Calculated properties

LiGa2Al2 (I4/mmm) was studied in DFT (r2SCAN), where its formation energy per atom equals -0.15 eV atom⁻¹. Within DFT (r2SCAN), Ti$_{2}$CaN$_{3}$ (P-3m1, trigonal) is found to have a formation energy per atom of -1.71 eV atom⁻¹. HfNbWMo3 (P4mm) was studied in DFT (r2SCAN), where its formation energy per atom equals -0.09 eV atom⁻¹. Within r2SCAN+D4, BiGaTe (R-3m) is found to have a formation energy per atom of -0.24 eV atom⁻¹. PtTe (R-3m, rhombohedral) was studied in r2SCAN+rVV10, where its formation energy per atom equals -0.37 eV atom⁻¹. Within DFT (r2SCAN), ZnVTiB$_{2}$ (Amm2, orthorhombic) is found to have a formation energy per atom of -0.66 eV atom⁻¹. Within DFT (r2SCAN), Sr$_{3}$RbSbO$_{6}$ (R-3c, rhombohedral) is found to have a formation energy per atom of -2.44 eV atom⁻¹. Y2Pd6B (Fm-3m) was studied in DFT (PBEsol), where its formation energy per atom equals -0.85 eV atom⁻¹. PdZrSi (Pnma, orthorhombic) was studied in DFT (r2SCAN), where its formation energy per atom equals -1.04 eV atom⁻¹. Within DFT (r2SCAN), CsAgTe (P63/mmc) is found to have a formation energy per atom of -0.79 eV atom⁻¹. Within r2SCAN+D4, GeIBr (Pmmn, orthorhombic) is found to have a formation energy per atom of -0.40 eV atom⁻¹. BaTe$_{2}$O$_{5}$ (P2$_{1}$2$_{1}$2$_{1}$, orthorhombic) was studied in DFT (r2SCAN), where its formation energy per atom equals -1.68 eV atom⁻¹. BiFrF$_{6}$ (R-3, rhombohedral) was studied in DFT (r2SCAN), where its formation energy per atom equals -2.39 eV atom⁻¹. Within r2SCAN+D4, ScCO3(OH) (C2/m) is found to have a formation energy per atom of -2.15 eV atom⁻¹. Within r2SCAN+rVV10, CaPb3Br8 (Pm-3m) is found to have a formation energy per atom of -1.31 eV atom⁻¹. Within HSE06+D3, ZrCuKTe$_{3}$ (Cmcm, orthorhombic) is found to have a formation energy per atom of -0.94 eV atom⁻¹. Within DFT (r2SCAN), MnSmNaO$_{4}$ (I4mm, tetragonal) is found to have a formation energy per atom of -2.65 eV atom⁻¹. In experiments on Hf2Rh (Fd-3m), the formation enthalpy is -201 kJ/mol (give or take 0.016). Within r2SCAN+rVV10, Hf2Rh (I4/mcm) is found to have a formation energy per atom of -0.60 eV atom⁻¹. K2CoPt3Te6 (P-3m1) was studied in r2SCAN+rVV10, where its formation energy per atom equals -0.54 eV atom⁻¹. HgNa$_{2}$F$_{4}$ (Fd-3m, cubic) was studied in DFT (r2SCAN), where its formation energy per atom equals -2.34 eV atom⁻¹. In experiments on TiNa2O3 (phase not stated), the formation enthalpy is -1576.1 kJ/mol (298 K). Within DFT (r2SCAN), TiNa$_{2}$O$_{3}$ (C2/m, monoclinic) is found to have a formation energy per atom of -2.66 eV atom⁻¹. Within r2SCAN+D4, Li6NBr3 (Fm-3m) is found to have a formation energy per atom of -1.19 eV atom⁻¹. Tc$_{2}$SrSi$_{2}$ (I4/mmm, tetragonal) was studied in DFT (r2SCAN), where its formation energy per atom equals -0.42 eV atom⁻¹. Ba$_{3}$KF$_{6}$ (R-3m, rhombohedral) was studied in rev-vdW-DF2, where its formation energy per atom equals -3.58 eV atom⁻¹.